Simulation summary

GGA-PBEsol gives Na3Bi (Fm-3m) a compression modulus of 20 GPa. HSEsol gives Ba2TiSnO6 (No. 38) a theoretical E_g^dir of 4.199 eV. MACE-MPA-0 (machine-learned potential) gives a 2D sheet of GeSSe (-2% biaxial strain in its plane) a lowest Γ-point phonon frequency excluding acoustic modes (imaginary reported as negative) of 129.5 1/cm. AM05 predicts that Na2TlIn (F-43m) has a cell volume per atom of 25 Å3/atom. GGA-PBEsol gives Nb5P6 (No. 193) a unit-cell edge length a of 6.008 Å, a cell parameter along the c axis of 11.53 Å, a mass density of 5.993 g/cm³, an average nearest-neighbor distance ⟨d_NN⟩ of 2.484 Å, a shortest Nb–neighbor distance in the first coordination shell of 2.484 Å and a maximum distance from Nb to its first-shell neighbors of 2.576 Å. r²SCAN predicts that Ti2VS4Se2 (No. 156) (-3% biaxial strain in the (0001) plane) has a net magnetic moment μ of 0.1 μ_B/atom. HSEsol predicts that a 2D sheet of GeO has a theoretical band gap E_g of 3.2 eV. LDA (VWN) predicts that SnSSe (No. 164) has a theoretical E_g^dir of 0.754 eV. GFN1-xTB (tight binding) gives Si (Ia-3) a G_Hill of 42.69 GPa, a VRH Young's modulus of 106.7 GPa, a total energy with respect to the diamond structure of 163.9 meV/atom, a Poisson's ratio (Hill) of 0.250, an empirically estimated Vickers hardness of 6.447 GPa and a longitudinal acoustic velocity (polycrystalline average) of 7.444 km/s. Measurements on Si (Fd-3m) find a shear modulus of 68.1 GPa (treated as isotropic solid) and a Poisson's ratio of 0.23 (polycrystal). Measurements on Si (amorphous) find a Knoop hardness of 1183 kgf/mm². Measurements on Si (diamond structure, Fd-3m) find a longitudinal speed of sound of 8433 m/s. Measurements on Si (diamond, Fd-3m) find a Young's modulus of 169 GPa (298 K, in the (111) plane). GGA-PBEsol gives InAgO (Cmme) a mass density of 7.397 g/cm³, an average nearest-neighbor distance ⟨d_NN⟩ of 2.156 Å, a unit-cell edge length a of 6.784 Å, a cell parameter along the c axis of 3.649 Å and an average nearest-neighbor distance at the 2-coordinate Ag site of 2.117 Å. GGA-PBEsol predicts that Al2BAs3 (P3m1) has a cell volume per atom of 20 Å3/atom. SevenNet-l3i5 (machine-learned potential) predicts that ScInAlN3 (No. 12) has a G_Hill of 83.87 GPa, a VRH Young's modulus of 217.2 GPa, a Poisson's ratio (Hill) of 0.295, a longitudinal acoustic velocity (polycrystalline average) of 7.144 km/s, an isotropic aggregate V_S of 3.852 km/s and a Debye temperature from elastic constants of 572.2 K. MACE-MPA-0 (machine-learned potential) gives ScIn2BN4 (No. 156) (remark: without LO-TO splitting) a highest phonon wavenumber at q = 0 (without LO–TO splitting) of 1035 1/cm. GGA-PBEsol gives ScGaN2 (P4/mmm) (on the lattice of ScInN2) (remark: without LO-TO splitting) a highest phonon wavenumber at q = 0 (without LO–TO splitting) of 434 1/cm. PET-MAD-S 1.6 (machine-learned potential) predicts that MgZnO2 (No. 31) has a lowest Γ-point phonon frequency excluding acoustic modes (imaginary reported as negative) of 79.24 1/cm. DFT-LDA predicts that BiSbSTe2 (No. 160) (remark: without LO-TO splitting) has a highest phonon wavenumber at q = 0 (without LO–TO splitting) of 206 1/cm. GGA-PBEsol gives hexagonal GaP (+1.5% biaxial strain in the (0001) plane, other dimensions held) (remark: doubtful) a static dielectric constant κ of 13. In the lab, unstrained GaP (zincblende, F-43m) shows a static permittivity of 11.15 (300 K). PBE+D3(BJ) predicts that CdIn2SnO4 (No. 164) has a unit-cell edge length a of 3.280 Å, a cell parameter along the c axis of 14.76 Å, a mass density of 6.334 g/cm³ and an average nearest-neighbor distance ⟨d_NN⟩ of 2.104 Å. GGA-PBEsol predicts that 9R Li (R-3m) has a cell volume per atom of 20 Å3/atom. In the lab, it shows a volume of 21.06 Å³/atom (20 K, diffraction). GGA-PBEsol gives HfCoNiSi2 (No. 119) (-0.75% biaxial strain in the (100) plane) a net magnetic moment μ of 0.1 μ_B/atom. GGA-PBE gives LuCdAlC2 (No. 115) a unit-cell edge length a of 3.768 Å, a cell parameter along the c axis of 5.727 Å, a mass density of 6.910 g/cm³ and an average nearest-neighbor distance ⟨d_NN⟩ of 2.332 Å. WC predicts that h-ScN (P63/mmc) has a theoretical band gap E_g of 0.4 eV. When ScN (rock salt, Fm-3m) is measured, the band gap is 1.2 eV (ARPES). DFT-LDA gives hexagonal GaS (+3% biaxial strain in the (0001) plane) (remark: without LO-TO splitting) a highest phonon wavenumber at q = 0 (without LO–TO splitting) of 349 1/cm. When unstrained GaS (hexagonal layered, P63/mmc) is measured, the highest zone-centre phonon is 360 cm⁻¹ (300 K, Raman spectroscopy). GGA-PBE gives hausmannite (Mn3O4) (-0.75% uniaxial strain along [001]) (remark: not the ground state) a unit-cell edge length a of 5.838 Å, a cell parameter along the c axis of 9.542 Å, a mass density of 4.673 g/cm³, an average nearest-neighbor distance ⟨d_NN⟩ of 1.966 Å, a shortest O–neighbor distance in the first coordination shell of 1.954 Å and a maximum distance from O to its first-shell neighbors of 2.035 Å. In experiments on unstrained Mn3O4 (I41/amd), the density is 4.86 g/cm³ (given as specific gravity). In experiments on unstrained Mn3O4 (hausmannite, I41/amd), a = 5.76, c = 9.44 Å. r²SCAN gives Sr2HfSnO6 (No. 87) (remark: doubtful: it includes the strain energy of another functional's geometry) a heat of formation of -3.2 eV/atom. r²SCAN predicts that In4SiO8 (No. 12) has a shortest Si–neighbor distance in the first coordination shell of 1.688 Å and a maximum distance from Si to its first-shell neighbors of 1.688 Å. GGA-PBE predicts that InGaNAs (No. 160) (at 8 GPa) has a unit-cell edge length a of 3.707 Å, a cell parameter along the c axis of 18.29 Å, a mass density of 6.262 g/cm³, an average nearest-neighbor distance ⟨d_NN⟩ of 2.110 Å, a shortest As–neighbor distance in the first coordination shell of 2.353 Å and a maximum distance from As to its first-shell neighbors of 2.583 Å. GGA-PBEsol gives cubic double perovskite Sr2MnWO6 an electronic density of states near the Fermi level (within about 0.2 eV) of 0.313 states/eV per atom, a spin polarization P close to the Fermi level of 18.95 % and a maximum spin magnetic moment on a single atom of 3.474 Bohr magnetons. Experimentally, Sr2MnWO6 (P21/c) has an ordered moment of 4.54 μB (for Mn, 2.4 K, neutron powder diffraction). mBJ predicts that rutile-type VF2 (+0.5% biaxial strain in the (001) plane) has a directionally averaged hole effective mass (harmonic mean) of 4.445 m_e and a maximum spin magnetic moment on a single atom of 2.760 Bohr magnetons. rev-vdW-DF2 predicts that Pb2SnI6 (No. 156) (+1.5% biaxial strain in the (0001) plane) has a unit-cell edge length a of 4.605 Å, a cell parameter along the c axis of 20.82 Å, a mass density of 5.621 g/cm³, an average nearest-neighbor distance ⟨d_NN⟩ of 3.243 Å, a shortest Sn–neighbor distance in the first coordination shell of 3.220 Å and a maximum distance from Sn to its first-shell neighbors of 3.220 Å. GGA-PBEsol predicts that Zn2InSc3O8 (No. 166) has an electron effective mass m* of 0.34 m_e. DFT-LDA gives CdZn4S5 (No. 160) a directionally averaged hole effective mass (harmonic mean) of 0.465 m_e.